First-principles data

vdW-DF-cx gives GeSi2N4 in Pm (-1% biaxial strain in the (001) plane) a theoretical smallest direct gap of 3.561 eV. DFT (PBE) predicts that tetragonal K2SnCl6 in P4/mnc has a theoretical smallest direct gap of 2.686 eV. DFT (r2SCAN) predicts that orthorhombic Hf2 Mg3 O7 in Cmc21 has a theoretical smallest direct gap of 5.320 eV. GW (G₀W₀@PBE) gives half-Heusler TaFeSb (-0.5% biaxial strain in the (001) plane) a theoretical smallest direct gap of 1.066 eV. PBE+D3 predicts that β-Si3N4 (at 4 GPa, started as P63) has a theoretical smallest direct gap of 4.375 eV. Experimentally, Si3N4 (cubic spinel, Fd-3m) at ambient pressure has a band gap of 4.8 eV (powder, soft X-ray absorption and emission spectroscopy). hybrid DFT (HSE06) gives a sheet of ScSbSeTe2 (-0.5% uniaxial strain along a shortest lattice vector) a theoretical smallest direct gap of 1.347 eV. optB88-vdW gives chalcopyrite-type LiPN2 (-0.5% biaxial strain in the (001) plane) a theoretical smallest direct gap of 4.740 eV. LAK predicts that tetragonal O4 Sn1 Sr2 in I4/mmm (on the lattice of Sr2MoO4) has a theoretical smallest direct gap of 5.028 eV. Measurements on unstrained O4 Sn1 Sr2 (Cmce) find an optical gap of 4.6 eV (roughly, at an unstated temperature, by optical absorption). HSE06@PBE predicts that β-BiI (+2.25% uniaxial strain along [100]) has a theoretical smallest direct gap of 1.113 eV. Experiment gives BiI (C2/m) a band gap of 0.14 eV (ARPES on cleaved). DFT (PBE) predicts that TaNbO5 in P21/m (+3% biaxial strain in the (001) plane, other dimensions held) has a theoretical smallest direct gap of 1.912 eV. DFT (LDA) gives In2AlAs3 in P3m1 (remark: doubtful: the gap is so narrow that the bands may be crossed or inverted) a theoretical smallest direct gap of 0.031 eV. GW (G₀W₀@PBE) predicts that tetragonal H2 O1 in P42nm has a theoretical smallest direct gap of 9.069 eV. As measured, H2 O1 (ice, P63/mmc) has an optical gap of 7.4 eV (ultraviolet absorption edge).